HISS run on Ti5Ru3 [P4/mmm, no. 123], (110)-oriented surface, film thickness 10.8 Å (remark: doubtful: it includes the strain energy of another functional's geometry) finished: surface energy per unit area = 2.65 J m⁻²
r²SCAN+SOC run on Ti2Ge [P4/nmm, no. 129], (001)-oriented surface, film thickness 14.2 Å (remark: doubtful: it includes the strain energy of another functional's geometry) finished: surface energy per unit area = 1.57 J m⁻²
PBEsol run on AgSnCrSe3 [Cmcm, no. 63] finished: electronic DOS in a window of about ±0.4 eV centered on the Fermi energy = 0.292 states/eV per atom, near-EF spin polarization = 70.45 %, maximum local spin moment = 2.897 Bohr magnetons
r2SCAN run on Pd2Ni [I4/mmm, no. 139], (100)-oriented surface, film thickness 5.4 Å finished: ⟨dNN⟩ = 2.460 angstrom, geometric slab thickness excluding atomic radii = 4.026 angstrom, shortest interatomic distance d_min = 2.298 angstrom
r2SCAN run on Mg2Zn3Te5 [I-4m2, no. 119] finished: a-axis length = 4.409 angstrom, lattice constant c = 31.50 angstrom
HSE06 run on PbCdSn2S4 [Pm, no. 6] (remark: doubtful: the k-points may have missed a band edge, or a crossing of bands) finished: calculated largest gap near EF = 0.602 eV, calculated HOMO-LUMO energy gap ΔEHL = 0.602 eV
rev-vdW-DF2 run on MnPtSe3S [Pm, no. 6] finished: E_form = -0.42 eV atom⁻¹
HSE06+D3(BJ) run on SbSI [C2/m, no. 12], As_S center, 1/12 substitution (remark: doubtful: it includes the strain energy of another functional's geometry) finished: substitution energy = 1.96 eV
rev-vdW-DF2 run on Pt4Pd4Bi [I4/mmm], (100) surface, 4.2 Å film finished: electron work function = 5.02 eV
LDA run on BaO [F-43m, no. 216] finished: polycrystalline shear modulus in the Voigt-Reuss-Hill approximation = 9.24 GPa, Young's modulus (Voigt–Reuss–Hill average) = 26.34 GPa, elastic stiffness constant C11 = 64.09 GPa, elastic stiffness constant C12 = 56.14 GPa, elastic stiffness constant C44 = 16.07 GPa, νH = 0.425 [measured: BaO (Fm-3m): shear modulus 35.4 GPa; BaO (rock salt, Fm-3m): Poisson's ratio 0.282 (280 K, adiabatic, Hill average of single-crystal constants, ultrasonic pulse)]
r²SCAN+D4 run on LaBiO2Se [P2_1/m, no. 11], (010)-oriented surface, film thickness 4.1 Å finished: ionisation energy = 4.82 eV
HSE06 run on HfRh4Zn2Ga [P4/mmm, no. 123] finished: electronic DOS in a window of about ±0.4 eV centered on the Fermi energy = 0.182 states/eV per atom
r2SCAN run on TiNbVSn [F-43m] (remark: doubtful) finished: V/N = 17.3 Å^3/atom
ωB97X run on Ag4SiGeS6 [P2_1, no. 4] finished: calculated E_gap = 7.00 eV
r2SCAN run on CoAuSn4 [P4/mmm, no. 123], (101)-oriented surface, film thickness 14.8 Å finished: ⟨dNN⟩ = 2.688 angstrom, geometric slab thickness excluding atomic radii = 13.10 angstrom, shortest interatomic distance d_min = 2.558 angstrom
PBEsol run on MgYPt4Al2 [R-3m] finished: V/N = 16.7 Å^3/atom